At the r2SCAN+rVV10 with independent particles and G0W0's gap, where absorption reaches 1 per μm level, SnCdP2 chalcopyrite (structure from r2SCAN with the rVV10 vdW correction) shows a calculated optical band gap energy of 1.29 eV. Measurements on SnCdP2 (I-42d) find a band gap of 1.16 eV (chalcopyrite).
According to r2SCANh, rhombohedral LaAlO3 (R-3c) has a compression modulus of 206 GPa. Experiment gives it a bulk modulus of 177 GPa (rhombohedral perovskite, XRD).
At the r2SCAN+rVV10, corrected for spin-orbit coupling level, Pb5S2I6 (C2/m) shows a calculated energy gap of 1.58 eV. As measured, Pb5S2I6 (C2/m) has an optical gap of 2.0 eV (approximate value, reflection spectra).
According to RPBE, SnMn3 (P63/mmc) has a spin magnetic moment of Mn of 3.26 μ_B. Experimentally, it has an ordered moment of 3 μB (hexagonal, AB-stacked breathing kagome, for Mn, neutron diffraction).
According to B3LYP, GaBa2Se4 (P21/c) has an E_f of -1.67 eV per atom.
According to r2SCAN+D3, La10OSe14 (I41/acd) has a volume per atom of 26.6 Å^3/atom. Experimentally, it has a volume of 26.52 Å³/atom (153 K, diffraction).
At the rVV10 level, Rh2Sm (Fd-3m) shows a volume per atom of 18.8 Å^3/atom. Experiment gives it a volume of 17.61 Å³/atom (diffraction).
At the revPBE+D3 level, Ti3Nd2BaO10 (P21/m) shows a high-frequency dielectric constant ε_∞ of 5.35.
According to DFT-HSE06, wurtzite MgTe has a volume per atom of 33.8 Å^3/atom. Measurements on MgTe (P63mc) find a volume of 32.42 Å³/atom (diffraction).
At the DFT-PBEsol level, wurtz-kesterite SnZnLi2Se4 shows a volume per atom of 24.4 Å^3/atom. When it is measured, the volume is 24.45 Å³/atom (296 K, diffraction).
At the revTPSS level, Co2B (I4/mcm) shows a unit cell dimension a of 4.898 Å and a c lattice constant of 4.216 Å. Experiment gives it a = 5.016, c = 4.22 Å (CuAl2 type, X-ray powder diffraction).
According to evGW0, In6S7 (P21/m) (single point on the r2SCAN geometry) has a calculated energy gap of 1.14 eV. Experiment gives it a band gap of 0.64 eV (single crystal, electrical conductivity and Hall coefficient against temperature).
At the DFT-r2SCAN level, BiTeI (P3m1) (remark: the highest of several in any direction) shows a wavenumber of the LO mode at the zone centre of 153 cm^-1.
According to revTPSS, GaHfNi2 (Fm-3m) has a net magnetization of 0.00 μ_B/atom.
At the RPBE level, VCo3 (P63/mmc) shows an E_f of -0.14 eV per atom.
According to rVV10, Al2Mn3Si3O12 (Ia-3d) has a spin magnetic moment of Mn of 4.24 μ_B.
According to G0W0 from r2SCAN, scheelite-type MoSrO4 (single point on the r2SCAN geometry) has a calculated minimum direct energy gap of 6.23 eV.
At the HSEsol level, inverse spinel Fe2CuO4 (Imma) (remark: of the electrons alone, at long wavelengths) shows a refractive index of 2.37 and an optical birefringence of 0.172.
According to LAK, NiO (Fm-3m) (r2SCAN+U relaxed structure) has a calculated energy gap of 2.82 eV. When it is measured, the band gap is 4.3 eV (rocksalt (cubic)).
At the DFT (LDA) level, PdErSb (F-43m) shows a volume per atom of 21.9 Å^3/atom.
At the B3LYP level, Mg2Si (Fm-3m) shows an E_f of -0.27 eV per atom. Experimentally, it has a formation enthalpy of -63.59 kJ/mol (cubic).
At the PBE+D3 level, rhombohedral S (R-3) shows a calculated minimum direct energy gap of 1.96 eV.
According to revPBE+D3, BiKSe2 (R-3m) has a calculated energy gap of 1.28 eV. When it is measured, the optical gap is 1.09 eV (at room temperature, by diffuse reflectance, on a powder).
According to B3LYP, Nb2CoO6 (Pbcn) has a net magnetization of 0.33 μ_B/atom.
According to HSEsol, trirutile-type Ta2NiO6 has a spin magnetic moment of Ni of 1.71 μ_B. In experiments on it, the ordered moment is 1.93 μB (for Ni, at 2 K, by neutron diffraction, on a powder).
According to mBJ, rock-salt CaSe (Fm-3m) (structure from r2SCAN with the rVV10 vdW correction) has a calculated minimum direct energy gap of 3.68 eV. Experimentally, it has a smallest direct gap of 4.9 eV (NaCl type, single crystal, 2 K, direct gap at X point).
According to r2SCANh, Sn5Ba (P6/mmm) has a unit cell dimension a of 5.342 Å and a c lattice constant of 7.268 Å. When Sn5Ba (P6/mmm) is measured, a = 5.368, c = 7.097 Å (hexagonal, AlB2-derived variant, 300 K, powder x-ray diffraction with Si internal standard).
At the revTPSS level, orthorhombic perovskite OsNaO3 shows an elastic stiffness coefficient c33 of 249 GPa, an elastic stiffness coefficient c44 of 66.6 GPa and an elastic stiffness coefficient c66 of 71.7 GPa.
According to DFT-PBE, β-Cs2SO4 (remark: without LO-TO splitting) has a highest-frequency Γ mode without LO–TO splitting of 1085 cm^-1.
According to r2SCAN+D3, L12 Pt3Fe has an E_f of -0.29 eV per atom. In experiments on it, the formation enthalpy is -82.78 kJ/mol (high-temperature direct synthesis calorimetry).
According to HSE06+D3, InBr (Cmcm) has a calculated minimum direct energy gap of 1.61 eV. In experiments on it, the smallest direct gap is 2.33 eV (2 K, polarised reflection).
At the vdW-DF2 level, Hf2La2O7 pyrochlore (remark: without LO-TO splitting) shows a highest-frequency Γ mode without LO–TO splitting of 715 cm^-1. Experiment gives it a highest zone-centre phonon of 755 cm⁻¹ (pyrochlore, powder, highest Raman-active mode, F2g, Raman spectroscopy).